Simulation summary

At the GGA-PBE level, a sheet of Ga2SeS shows a computed band gap of 1.94 eV.
According to LDA, the (11-20) facet of rhombohedral Ca2NI (R-3m, #166) (film thickness 3.8 Å) has an electron affinity (EA) of 2.09 eV.
At the revPBE+D3 level, Cd substituting for Al in AlN (F-43m) (1 in 27) shows a total magnetic moment per cell of 1 μ_B and a largest single-site spin moment (m_max) of 0.144 μ_B.
According to r²SCAN, a neutral F vacancy in CsBe2BO3F2 (R32) (36-atom cell) has a total magnetic moment per cell of 1 μ_B and a largest single-site spin moment (m_max) of 0.142 μ_B.
According to RPBE, a (100)-oriented slab of CsNa2BO3 (thickness of about 9 Å, with substitution of the outermost O by Se) has an ionisation energy of 3.18 eV.
At the MACE-MPA-0+D3(BJ) (machine-learned potential) level, trigonal In3GaSe3Te (P3m1, #156) shows a volume per atom of 29.8 Å³/atom.
At the LDA level, a 2D form of α-titanium tribromide (2 ML) shows a work function φ of 5.16 eV.
In the lab, Ni (Fm-3m) shows a mean surface energy of 2.28 J/m² (solid-vapor surface). At the GGA-PBE level, the (001) facet of nickel (film thickness 8.7 Å) (remark: doubtful: it includes the strain energy of another functional's geometry) shows an E_surf of 2.25 J/m2.
According to GGA-PBEsol, hexagonal Mn3Ge (P63/mmc, #194) has a formation energy of -0.08 eV/atom.
According to GGA-PBE, the (0001) facet of rhombohedral Fe3Co2 (R-3m, #166) (film thickness 8.2 Å) has an average distance from each atom to its closest neighbor of 2.363 Å, a separation of the film's two opposite outermost atomic planes of 7.005 Å and a closest atom–atom distance of 2.278 Å.
According to r2SCAN+D3(BJ), a 2D form of monoclinic SnSSe (P21/m, #11) (thickness 1 layer) has an electron affinity (EA) of 5.17 eV.
According to r²SCAN, tetragonal Li2KAgF4 (I-4, #82) (remark: doubtful: it includes the strain energy of another functional's geometry) has a LiAgF2–LiKF2 mixing energy (I-42d endmembers as reference) of 3.001 meV atom⁻¹.
According to r²SCAN, the (11-20) facet of hexagonal NiMoP2 (P63/mmc, #194) (film thickness 6.6 Å) (remark: doubtful: it includes the strain energy of another functional's geometry) has an E_surf of 2.09 J/m2.
According to GGA-PBE, AlGa2B3P6 (Cm) has a theoretical density of 3.300 g/cm3, an average distance from each atom to its closest neighbor of 2.085 Å, a cell length a of 6.135 Å, a unit-cell edge length b of 10.63 Å, a lattice parameter c of 6.281 Å and an angle β between the conventional lattice vectors a and c of 109.0 °.
At the GGA-PBEsol level, orthorhombic LaLuZr2O7 (Imma, #74) shows a volume per atom of 13.3 Å³/atom.
At the PET-OMat-S+D3(BJ) (machine-learned potential) level, a sheet of Bi2Sb4Se6Te3 (C2/m) (2 layers) shows an energy of cleavage of 0.38 J/m2.
According to GGA-PBEsol, the (100) facet of monoclinic TiNbGe2Si2 (C2, #5) (film thickness 8.5 Å) has an average distance from each atom to its closest neighbor of 2.550 Å, a separation of the film's two opposite outermost atomic planes of 6.723 Å and a closest atom–atom distance of 2.475 Å.
At the rev-vdW-DF2 level, a 2D form of monoclinic SnPt3S2Se6 (P2/m, #10) (2 ML) shows a computed direct gap Eg,dir of 0.908 eV.
According to r²SCAN, the (001) facet of rock-salt zirconium nitride (Fm-3m, #225) (film thickness 11.4 Å) has a DOS within ~0.2 eV of EF of 0.319 states/eV per atom.
According to PBE0@PBE, monoclinic Mo4SSe7 (Pm, #6) has a computed widest DOS gap near the Fermi level EF of 1.828 eV and a computed HOMO-LUMO gap of 1.828 eV.
According to GGA-PBE, tetragonal Na2MnZnSb2 (P-4m2, #115) has a cell length a of 4.418 Å and a lattice parameter c of 7.533 Å.
At the PW91 level, the (100) surface of Ga2Al3Sb5 (C2) (9.7 Å film) (remark: doubtful: it includes the strain energy of another functional's geometry) shows an E_surf of 0.79 J/m2.
Measurements on CoFe0.5Al0.5 (Pm-3m) find an ordered moment of 2.68 μB (film, 10 nm, for Fe, 300 K, XMCD sum rules). According to GGA-PBEsol, Co2FeAl (Fm-3m) has a largest single-site spin moment (m_max) of 2.738 μ_B.
At the LDA level, a (110)-oriented slab of copper(II) selenide (thickness of about 8 Å, with substitution of the outermost Se by Te) shows a computed band gap of 0.00 eV.
At the BLYP level, the (010) facet of monoclinic ZrTiSi2 (P21/m, #11) (film thickness 5.5 Å) shows a DOS within ~0.2 eV of EF of 0.537 states/eV per atom.
According to GGA-PBE, a neutral Fe vacancy in FeTi (Pm-3m) (32-atom cell) has a DOS within ~0.4 eV of EF of 0.407 states/eV per atom.
At the GGA-PBEsol level, tetragonal AlIn (P4/mmm, #123) (remark: doubtful: the cell and its end members may not have kept one structure) shows a mixing energy relative to Al and In in the Fm-3m structure of 157.5 meV atom⁻¹.
At the GLLB-SC level, Be2Zn3S2Te3 (Cm) shows a conduction-band effective mass of 0.20 m_e.
As measured, ZnTe (F-43m) has a surface energy of 0.56 J/m² ((110) face, fracture energy, fracture experiments). At the GGA-PBE level, the (11-20) facet of wurtzite zinc telluride (film thickness 6.5 Å) shows an E_surf of 0.22 J/m2.
According to PBEsol+D3(BJ), a neutral I-site vacancy (V_I) (next to 1 Au and 2 Li) in triclinic LiAgAu2I8 (P-1, #2) (supercell size: 24 atoms) (remark: doubtful: the moment doesn't fit the electron count, so bands are partly filled on this k-mesh) has a computed widest DOS gap near the Fermi level EF of 1.690 eV and a computed HOMO-LUMO gap of 0.000 eV.
According to GGA-PBE, the (100) surface of LiAgF2 (Pmn21) (7.8 Å film) has an electron affinity (EA) of 4.68 eV.
According to GGA-PBEsol, monoclinic GaBAl6N8 (Pm, #6) has a conduction-band effective mass of 0.34 m_e.